| Compound | Symmetry | Case | Theory | Remark | Result | experiment |
|---|---|---|---|---|---|---|
| Ga₂B₂As₃Sb | Cm | - | r²SCAN | doubtful: the gap is so narrow that the bands may be crossed or inverted | calculated E_gap 0.1 eV | - |
| In₄ZnN₄S | R3m | - | PET-OMat-S (machine-learned potential) | - | min. optical phonon freq. at Γ (imag. as negative) 38.08 cm⁻¹ | - |
| In₄YP₅ | I-4m2 | - | optB86b-vdW | - | electron band mass 0.09 mₑ | - |
| WPd2Ag | P4/mmm | -0.75% biaxial strain in the (001) plane | r²SCAN | - | lattice constant a 2.776 angstrom; cell length c 8.016 angstrom; mass density 13.56 g/cm3; average nearest-neighbor distance 2.740 angstrom; shortest bond length from Ag to its first coordination sphere 2.776 angstrom; longest center-to-vertex distance in the Ag coordination polyhedron 2.884 angstrom | - |
| Y₄SrBa₂O₉ | R3 | - | r²SCAN | - | orientationally averaged electronic relative permittivity εr,∞ 3.803; static refractive index n(0) averaged over directions 1.950; optical anisotropy Δn (ne − no) 0.017 | - |
| Sn6STe5 | P-3m1 | - | PET-OMat-S (machine-learned potential) | without LO-TO splitting | highest phonon wavenumber at q = 0 (without LO–TO splitting) 182 cm⁻¹ | - |
| Zn₆S₅Se | R3m | - | PET-OMAD-S (machine-learned potential) | - | E_f -0.8 eV per atom | - |
| Zn₄HfSc | P4/mmm | - | r2SCAN+SOC | - | D(E) averaged from about 0.2 eV below to about 0.2 eV above EF 0.610 states/eV per atom | - |
| BiAlO₃ | C2/m | (001) plane strained biaxially by +2%, remaining dimensions unchanged | evGW0@r2SCAN | - | calculated min. direct gap 4.872 eV | - |
| AlGa₄N₅ | I-4m2 | in the unit cell of In₄AlN₅ | PET-MAD-S 1.6 (machine-learned potential) | without LO-TO splitting | highest phonon wavenumber at q = 0 (without LO–TO splitting) 591 cm⁻¹ | - |
| La2SnSe | R-3m | - | PBEsol | - | θD from elastic constants 208.3 K | - |
| Ni₃IrSc₂ | R-3m | - | optB88-vdW | - | D(E) averaged from about 0.2 eV below to about 0.2 eV above EF 0.945 states/eV per atom | - |
| Mo2NiRh | Pmm2 | - | PET-OMat-S (machine-learned potential) | - | bulk elastic modulus 243 GPa | - |
| InCuSb | P3m1 | - | OFR2 | - | volume 22 Å^3/atom | - |
| ScPdSi | P63/mmc | - | PBEsol | - | bulk elastic modulus 134 GPa | - |
| NaTe | P-1 | - | PBEsol | without LO-TO splitting | highest phonon wavenumber at q = 0 (without LO–TO splitting) 175 cm⁻¹ | - |
| GaAu₂AgBa | I-4m2 | - | LDA | - | D(E) averaged from about 0.2 eV below to about 0.2 eV above EF 0.391 states/eV per atom | - |
| SnPdAu₂ | I-4m2 | - | r²SCAN | - | D(E) averaged from about 0.2 eV below to about 0.2 eV above EF 0.414 states/eV per atom; mean Fermi speed 7.819 10⁵ m/s; polarization-averaged intraband plasma energy 6.560 eV; in-plane Drude plasma frequency 6.602 eV; c-axis Drude plasma frequency 6.476 eV; direction-averaged ρλ 10.31 10⁻¹⁶ Ω m² | - |
| GaCuPtIr | F-43m | - | optB88-vdW | - | D(E) averaged from about 0.2 eV below to about 0.2 eV above EF 0.359 states/eV per atom; mean Fermi speed 5.958 10⁵ m/s | - |
| GaAlPdBa | R3m | - | PBEsol | - | volume 25 Å^3/atom | - |
| Al₅CoLa | P4/mmm | pressurized to 6 GPa | HSE06 | - | D(E) averaged from about 0.2 eV below to about 0.2 eV above EF 0.205 states/eV per atom | - |
| RuLa₂Ca₂ | P4/mmm | - | optB88-vdW | - | volume 35 Å^3/atom | - |
| Ga₂Cs₂As₂O | C2/m | - | PBEsol+D3 | doubtful | reciprocal of the direction-averaged inverse hole effective mass 0.461 mₑ | - |
| Sc3GeSe2 | Immm | - | TM | - | volume 20 Å^3/atom | - |
| osmium disilicide | Fm-3m | - | MACE-MPA-0 (machine-learned potential) | - | elastic stiffness coefficient c11 131.5 GPa; elastic stiffness coefficient c12 186.6 GPa; elastic stiffness coefficient c44 9.10 GPa | - |
| baddeleyite-type NbNO | P21/c | +1.5% biaxial strain in the (010) plane, other dimensions held | r²SCAN | - | static dielectric constant ε0 31 | - |
| Cs₂GeP₂ | Ibam | - | HLE17 | - | electron band mass 1.19 mₑ | - |
| skippenite (Bi₂Se₂Te) | R-3m | under +3.6% shear between [1-100] and [11-20] | GFN1-xTB (tight binding) | without LO-TO splitting | highest phonon wavenumber at q = 0 (without LO–TO splitting) 207 cm⁻¹ | unstrained Bi2Se2Te (rhombohedral tetradymite-type, R-3m): highest zone-centre phonon 159 cm⁻¹ (300 K, polarised micro-Raman) |
| AgSrSCl | P4/nmm | - | HSE06 | - | calculated E_gap 2.2 eV | - |
| Ga₂CdPt₂ | P-3m1 | - | rev-vdW-DF2 | - | D(E) averaged from about 0.2 eV below to about 0.2 eV above EF 0.357 states/eV per atom | - |
| GaB₂NSb₂ | P3m1 | - | PET-OMAD-S (machine-learned potential) | - | volume 16 Å^3/atom | - |
| antiperovskite SnMn₃N | - | - | WC | - | D(E) averaged from about 0.4 eV below to about 0.4 eV above EF 1.029 states/eV per atom; spin polarization near EF -45.50 %; largest on-site spin moment 3.153 μ_B | ordered moment 2.5 μB (powder, for Mn, 250 K, neutron diffraction) |